PBEsol predicts that rhombohedral AgCu3O2 (R-3m) (remark: doubtful) has a lattice constant c of 9.113 Å.

PBE predicts that tetragonal Cu3F2Br4 (I4/mmm) (remark: doubtful) has a lattice constant c of 7.748 Å.

PBE gives InAlPSb (P3m1) (-1% biaxial strain in the (10-10) plane) a lattice constant c of 7.064 Å, a density of 4.428 g/cm³, a mean distance to the nearest neighbour of 2.569 Å, a shortest distance from P to its first shell of neighbours of 2.518 Å, a longest distance from P to its first shell of neighbours of 2.568 Å and a strain normal to the (10-10) plane of 0.782 %.

PBE+D3(BJ) gives trigonal InGaAl2Se6 (P-3m1) ((10-10) biaxial strain, ε = +1.5%) a lattice constant c of 18.61 Å, a density of 4.954 g/cm³, a mean distance to the nearest neighbour of 2.524 Å, a shortest distance from Al to its first shell of neighbours of 2.381 Å, a longest distance from Al to its first shell of neighbours of 2.451 Å and a strain normal to the (10-10) plane of -1.608 %.

PBEsol predicts that rhombohedral germanium(II) sulfide (R3m) ((0001) biaxial strain, ε = -4.5%) (remark: doubtful) has a lattice constant c of 9.939 Å and a longest distance from S to its first shell of neighbours of 2.815 Å.

PBEsol predicts that hexagonal CuFe (P-6m2) ((10-10) biaxial strain, ε = -3%) has a lattice constant c of 4.103 Å, a density of 9.103 g/cm³, a mean distance to the nearest neighbour of 2.399 Å, a shortest distance from Cu to its first shell of neighbours of 2.399 Å, a longest distance from Cu to its first shell of neighbours of 2.517 Å and a strain normal to the (10-10) plane of 3.302 %.

PBE predicts that 10H-zinc(II) sulfide ((10-10) biaxial strain, ε = +3%) has a lattice constant c of 32.40 Å, a density of 3.861 g/cm³, a mean distance to the nearest neighbour of 2.367 Å, a shortest distance from Zn to its first shell of neighbours of 2.367 Å, a longest distance from Zn to its first shell of neighbours of 2.409 Å and a strain normal to the (10-10) plane of -2.199 %. Experimentally, unstrained ZnS (phase not stated) has a density of 4.09 g/cm³ (298 K, CVD). Experimentally, unstrained ZnS (wurtzite 10H, P63mc) has a = 3.824, c = 31.2 Å.

PBEsol gives tetragonal Mn6AgZnN2 (P4/mmm) (+0.8% [100] uniaxial strain) a lattice constant c of 7.687 Å, a density of 8.049 g/cm³, a mean distance to the nearest neighbour of 2.042 Å, a shortest distance from Mn to its first shell of neighbours of 1.882 Å, a longest distance from Mn to its first shell of neighbours of 1.944 Å and a mean transverse strain of -0.231 %.

LDA gives rhombohedral PbSnBi2 (R3m) (at 4 gigapascals) (remark: doubtful) a lattice constant c of 23.50 Å.

PBE+D3(BJ) gives rhombohedral antimony tritelluride (R-3m) (-0.75% [11-20] uniaxial strain) a lattice constant c of 29.90 Å, a density of 6.630 g/cm³, a mean distance to the nearest neighbour of 3.031 Å, a shortest distance from Sb to its first shell of neighbours of 3.002 Å, a longest distance from Sb to its first shell of neighbours of 3.150 Å and a mean transverse strain of 0.254 %. In experiments on unstrained Sb2Te3 (hexagonal, R-3m), a = 4.25, c = 30.48 Å. In experiments on unstrained Sb2Te3 (tetradymite, R-3m), the density is 6.44 g/cm³.

PBEsol predicts that tetragonal Sr2HfRuO6 (I4/m) ((100) biaxial strain, ε = -1%) has a lattice constant c of 7.960 Å, a density of 7.298 g/cm³, a mean distance to the nearest neighbour of 2.098 Å, a shortest distance from Hf to its first shell of neighbours of 2.024 Å, a longest distance from Hf to its first shell of neighbours of 2.044 Å and a strain normal to the (100) plane of 0.889 %.

r2SCAN gives otavite (cadmium(II) carbonate) ((10-10) biaxial strain, ε = -0.75%) a lattice constant c of 16.17 Å, a density of 4.980 g/cm³, a mean distance to the nearest neighbour of 1.491 Å, a shortest distance from Cd to its first shell of neighbours of 2.293 Å, a longest distance from Cd to its first shell of neighbours of 2.307 Å and a strain normal to the (10-10) plane of 0.760 %. In the lab, unstrained CdCO3 (R-3c) shows a = 4.92, c = 16.296 Å (X-ray powder diffraction). In the lab, unstrained CdCO3 (otavite, calcite type, R-3c) shows a density of 4.96 g/cm³ (specific gravity).

PBE gives rhombohedral Pb2SSe (R-3m) ((11-20) biaxial strain, ε = +2%) a lattice constant c of 21.60 Å, a density of 7.454 g/cm³, a mean distance to the nearest neighbour of 3.044 Å, a shortest distance from Pb to its first shell of neighbours of 3.022 Å, a longest distance from Pb to its first shell of neighbours of 3.148 Å and a strain normal to the (11-20) plane of -1.434 %.

PBE gives rhombohedral LiPrTl2 (R-3m) ((10-10) biaxial strain, ε = -3.6%) a lattice constant c of 12.51 Å, a density of 9.014 g/cm³, a mean distance to the nearest neighbour of 3.098 Å, a shortest distance from Li to its first shell of neighbours of 3.067 Å, a longest distance from Li to its first shell of neighbours of 3.515 Å and a strain normal to the (10-10) plane of 4.145 %.

PBE predicts that trigonal NiPd (P-3m1) (-0.5% [11-20] uniaxial strain) has a lattice constant c of 12.86 Å, a density of 10.31 g/cm³, a mean distance to the nearest neighbour of 2.553 Å, a shortest distance from Pd to its first shell of neighbours of 2.631 Å, a longest distance from Pd to its first shell of neighbours of 2.839 Å and a mean transverse strain of 0.166 %.

PBEsol predicts that 4H-germanium (P6_3/mmc) ((10-10) biaxial strain, ε = +2.25%) has a lattice constant c of 13.46 Å, a density of 5.075 g/cm³, a mean distance to the nearest neighbour of 2.470 Å, a shortest distance from Ge to its first shell of neighbours of 2.470 Å, a longest distance from Ge to its first shell of neighbours of 2.522 Å and a strain normal to the (10-10) plane of -1.139 %. Experiment gives unstrained Ge (4-layer polytype, P63/mmc) a = 3.99, c = 13.107 Å (powder X-ray diffraction refinement). Experiment gives unstrained Ge (Fd-3m) a density of 5.33 g/cm³ (300 K, intrinsic).

PBE+D3(BJ) predicts that tetragonal CuSnO2 (P4mm) (remark: doubtful) has a lattice constant c of 4.241 Å.

PBEsol predicts that orthorhombic CsHClF (Ima2) ((010) biaxial strain, ε = -1.5%) (remark: doubtful) has a lattice constant c of 6.589 Å, a shortest distance from F to its first shell of neighbours of 1.031 Å and a longest distance from F to its first shell of neighbours of 1.031 Å.

PBEsol predicts that 14H-SiC (P3m1) (+1.5% biaxial strain in the (10-10) plane) has a lattice constant c of 35.84 Å, a density of 3.126 g/cm³, a mean distance to the nearest neighbour of 1.894 Å, a shortest distance from Si to its first shell of neighbours of 1.893 Å, a longest distance from Si to its first shell of neighbours of 1.921 Å and a strain normal to the (10-10) plane of -0.517 %. When unstrained SiC (P3m1) is measured, a = 3.08, c = 35.277 Å (diffraction). When unstrained SiC (phase not stated) is measured, the density is 3160 kg/m³ (293 K, high purity).

PBEsol predicts that InGa2AlSb4 (R3m) (-1% uniaxial strain along [11-20]) has a lattice constant c of 43.27 Å, a density of 5.297 g/cm³, a mean distance to the nearest neighbour of 2.670 Å, a shortest distance from Ga to its first shell of neighbours of 2.649 Å, a longest distance from Ga to its first shell of neighbours of 2.680 Å and a mean transverse strain of 0.261 %.

PBE gives LaScAl2O6 (P-3m1) (+0.5% biaxial strain in the (10-10) plane) a lattice constant c of 11.60 Å, a density of 4.560 g/cm³, a mean distance to the nearest neighbour of 1.947 Å, a shortest distance from La to its first shell of neighbours of 2.363 Å, a longest distance from La to its first shell of neighbours of 2.364 Å and a strain normal to the (10-10) plane of -0.619 %.

r2SCAN gives hexagonal LuCuSn (P6_3mc) ((10-10) biaxial strain, ε = +0.8%) a lattice constant c of 7.182 Å, a density of 9.548 g/cm³, a mean distance to the nearest neighbour of 2.725 Å, a shortest distance from Sn to its first shell of neighbours of 2.669 Å, a longest distance from Sn to its first shell of neighbours of 3.233 Å and a strain normal to the (10-10) plane of -0.543 %. Measurements on unstrained LuCuSn (P63mc) find a = 4.464, c = 7.09 Å (powder and single-crystal XRD).

PBE predicts that tetragonal La2CoO4 (I4/mmm) (-1% [100] uniaxial strain) has a lattice constant c of 12.85 Å, a density of 7.069 g/cm³, a mean distance to the nearest neighbour of 2.150 Å, a shortest distance from O to its first shell of neighbours of 1.899 Å and a longest distance from O to its first shell of neighbours of 2.340 Å.

PBEsol predicts that rhombohedral HfZrCN (R3m) ((10-10) biaxial strain, ε = -3.6%) has a lattice constant c of 15.31 Å, a density of 10.73 g/cm³, a mean distance to the nearest neighbour of 2.230 Å, a shortest distance from N to its first shell of neighbours of 2.221 Å, a longest distance from N to its first shell of neighbours of 2.311 Å and a strain normal to the (10-10) plane of 2.211 %.

PBEsol gives tetragonal RbN2 (I4/mmm) ((100) biaxial strain, ε = +0.75%) a lattice constant c of 6.887 Å, a density of 2.988 g/cm³, a mean distance to the nearest neighbour of 1.735 Å, a shortest distance from N to its first shell of neighbours of 1.175 Å, a longest distance from N to its first shell of neighbours of 1.175 Å and a strain normal to the (100) plane of -0.904 %.

PBEsol gives β-trisilicon tetranitride ((11-20) biaxial strain, ε = +1.5%) a lattice constant c of 2.955 Å, a density of 3.118 g/cm³, a mean distance to the nearest neighbour of 1.744 Å, a shortest distance from Si to its first shell of neighbours of 1.738 Å, a longest distance from Si to its first shell of neighbours of 1.761 Å and a strain normal to the (11-20) plane of -1.111 %. When unstrained Si3N4 (β, P63/m) is measured, c = 2.907 Å (X-ray diffraction) and the density is 3.187 g/cm³ (X-ray density).

PBE gives In4GaAl2P7 (R3m) (-3% uniaxial strain along [11-20]) a lattice constant c of 70.41 Å, a density of 4.020 g/cm³, a mean distance to the nearest neighbour of 2.445 Å, a shortest distance from P to its first shell of neighbours of 2.368 Å, a longest distance from P to its first shell of neighbours of 2.580 Å and a mean transverse strain of 0.749 %.

rev-vdW-DF2 gives SnS (R3m) (remark: doubtful) a lattice constant c of 10.07 Å.

r2SCAN predicts that Pb2HfTiO6 (I4mm) (-1% biaxial strain in the (100) plane) has a lattice constant c of 8.152 Å, a density of 9.339 g/cm³, a mean distance to the nearest neighbour of 2.065 Å, a shortest distance from Hf to its first shell of neighbours of 1.956 Å, a longest distance from Hf to its first shell of neighbours of 2.231 Å and a strain normal to the (100) plane of 0.705 %.

PBE gives tetragonal Zn2TeSe (P-4m2) ((100) biaxial strain, ε = -1%) a lattice constant c of 5.880 Å, a density of 5.362 g/cm³, a mean distance to the nearest neighbour of 2.538 Å, a shortest distance from Se to its first shell of neighbours of 2.504 Å, a longest distance from Se to its first shell of neighbours of 2.517 Å and a strain normal to the (100) plane of 0.736 %.

PBEsol gives CdSnS2 (I4/mcm) a lattice constant c of 6.341 Å, a density of 4.481 g/cm³ and a mean distance to the nearest neighbour of 2.631 Å.

PBEsol gives anatase-type SnO2 (I41/amd) (-3% biaxial strain in the (100) plane) a lattice constant c of 9.957 Å, a density of 6.311 g/cm³, a mean distance to the nearest neighbour of 2.016 Å, a shortest distance from Sn to its first shell of neighbours of 2.004 Å, a longest distance from Sn to its first shell of neighbours of 2.082 Å and a strain normal to the (100) plane of 1.905 %. When unstrained SnO2 (cassiterite, P42/mnm) is measured, the density is 6.9 g/cm³ (average for mineral).